* CsRbH4P2O8 in Pm: AM05 (remark: doubtful: the cell and its end members may not have kept one structure) alloy formation enthalpy from the P21/m parent compounds CsH₂PO₄ and RbH₂PO₄ 1.871 meV per atom
* Nb3O8 in Cmmm: PET-OMat-S (machine-learned potential) cell volume per atom 13 A^3/atom
* chalcopyrite AlCuTe₂, (110) face, d_slab = 10.8 Å: r²SCAN calculated VBM–CBM gap 1.2 eV; vs experiment: bulk AlCuTe2 (chalcopyrite, I-42d): band gap 2.06 eV (300 K)
* HfZrO4 in Pmmn, neutral Zr-on-Hf antisite, 48-atom cell: GGA-PBE average outward displacement of the defect's nearest neighbors 0.014 Å, greatest distance moved by any host atom 0.016 Å
* ordered Ga₀.₆Al₀.₄As in R3m, #160, (112̄0) face, d_slab = 6.1 Å: GGA-PBE surface energy 0.7 J m⁻²
* NiCoGeSi in Pmm2, #25: r²SCAN DOS near EF (about ±0.2 eV) 0.497 states/eV per atom, average band velocity magnitude at EF 3.270 10⁵ m/s
* Sn₂Zr₂S₇Se in P3m1, #156, Sn-site In (In_Sn) (site 2 of 2), sublattice concentration 1/6: optB86b-vdW (remark: doubtful: the moment doesn't fit the electron count, so bands are partly filled on this k-mesh) net spin magnetisation per cell 0.779 μ_B, largest single-site spin moment (m_max) 0.082 μ_B
* InLiO in P4/mmm, (110) surface, 10.4 Å film: LDA surface energy 0.6 J m⁻²
* ordered NiGe₀.₅Si₀.₅ in Pmc2₁, #26, (010) face, d_slab = 16.8 Å: LDA average nearest-neighbor distance ⟨dNN⟩ 2.264 Å, geometric slab thickness excluding atomic radii 15.28 Å, closest atom–atom distance 2.195 Å
* LiI₃O₈ in P4̄, #81: SevenNet-0 (machine-learned potential) incompressibility 19 GPa
* L12 AuPd₃ in Pm3̄m, #221: GGA-PBEsol (remark: doubtful) DOS near EF (about ±0.4 eV) 1.151 states/eV per atom, enthalpy of mixing ΔH_mix with respect to pure Fm3̄m palladium and Fm3̄m gold -56.31 meV per atom
* SnGeSiN4 in P21/m, neutral Ge vacancy, 28-atom cell: LDA (remark: doubtful: the moment doesn't fit the electron count, so bands are partly filled on this k-mesh) net spin magnetisation per cell 2.337 μ_B, largest single-site spin moment (m_max) 0.426 μ_B
* Nb₂TaHfC₄ in Cmmm, #65: GGA-PBE DOS near EF (about ±0.4 eV) 0.325 states/eV per atom
* GaInTe₅ in I4̄, #82: r²SCAN harmonic mean of the directional hole effective masses 0.334 mₑ
* Al4GaAs3Sb2 in R3m: MACE-MPA-0 (machine-learned potential) cell volume per atom 26 A^3/atom
* ordered Na₀.₂₅Li₀.₇₅H in Pm3̄m, #221: r²SCAN density ρ 1.018 g cm⁻³, average nearest-neighbor distance ⟨dNN⟩ 2.136 Å, length of lattice vector a 4.273 Å, mean nearest-neighbour (NN) distance of sodium for a coordination number of 6 2.136 Å, mean nearest-neighbour (NN) distance of lithium for a coordination number of 6 2.136 Å
* PdCo in Pmmn, #59, (100) face, d_slab = 4.0 Å: GGA-PBEsol magnetic moment per atom 1.2 μB/atom
* GaIn₂P₃ in Imm2, #44, (010) face, d_slab = 12.1 Å: GGA-PBEsol ionization potential 5.1 eV
* Fe₂CrTiS₄ in P2/m, #10: RPBE (remark: doubtful) DOS near EF (about ±0.4 eV) 0.649 states/eV per atom, largest single-site spin moment (m_max) 2.937 μ_B
* MgCoO2 in Pmn21, (100) surface, 9.8 Å film: PBE+U (remark: not the ground state) largest single-site spin moment (m_max) 2.706 μ_B
* AlTa₆SiC₄ in P6̄m2, #187, C-site N (N_C) (site 1 of 2), sublattice concentration 1/16: SevenNet-0 (machine-learned potential) substitutional energy -1.0 eV
* ordered Cd₀.₅Zn₀.₅Se in Pmc2₁, #26, (010) face, d_slab = 7.2 Å: HSE06@PBE electron affinity (EA) 3.8 eV
* In₂RbCsTe₄ in C2, #5, Te-site As (As_Te) (site 2 of 2), sublattice concentration 1/16: HSE06 calculated largest gap near EF 1.099 eV, calculated E_LUMO − E_HOMO 0.937 eV, net spin magnetisation per cell 1 μ_B, largest single-site spin moment (m_max) 0.393 μ_B
* OsSi in R3, #146, neutral missing Si atom (v_Si) (4-fold site), 32-atom simulation cell, +1% equibiaxial strain parallel to (111): GGA-PBEsol calculated E_LUMO − E_HOMO 0.000 eV
* PbSiC₂ in P3m1, #156, (112̄0) face, d_slab = 6.8 Å: PW91 ionization potential 4.7 eV
* wurtzite AlN in P63mc, (10-10) surface, 8.1 Å film: GGA-PBEsol (remark: doubtful: it includes the strain energy of another functional's geometry) surface energy 2.3 J m⁻²
* orthorhombic Ni₂Si: PET-OMat-S (machine-learned potential) formation energy -0.5 eV per atom; vs experiment: formation enthalpy -33.6 kcal/mol (298 K)
* Al8P4SbAs3 in R3m: GGA-PBE (remark: doubtful: it includes the strain energy of another functional's geometry) formation energy -0.5 eV per atom
* AlCuTi₂ in P4/mmm, #123, Al-site Pb (Pb_Al), 12.5% Pb doping: GGA-PBEsol DOS near EF (about ±0.4 eV) 1.002 states/eV per atom
* ordered Mg₀.₅Zn₀.₅O in R3̄m, #166, (112̄0) face, d_slab = 6.0 Å: GGA-PBE calculated VBM–CBM gap 1.2 eV; vs experiment: Mg0.5Zn0.5O (alloy, P63mc): band gap 4.5 eV (film)
* ordered InTe₀.₅Se₀.₅, atomically thin sheet: HSEsol calculated largest gap near EF 1.794 eV, calculated E_LUMO − E_HOMO 1.794 eV
* Sn₂Cd₃ZnO₈ in Pm, #6: MACE-MPA-0 (machine-learned potential) cell volume per atom 13 A^3/atom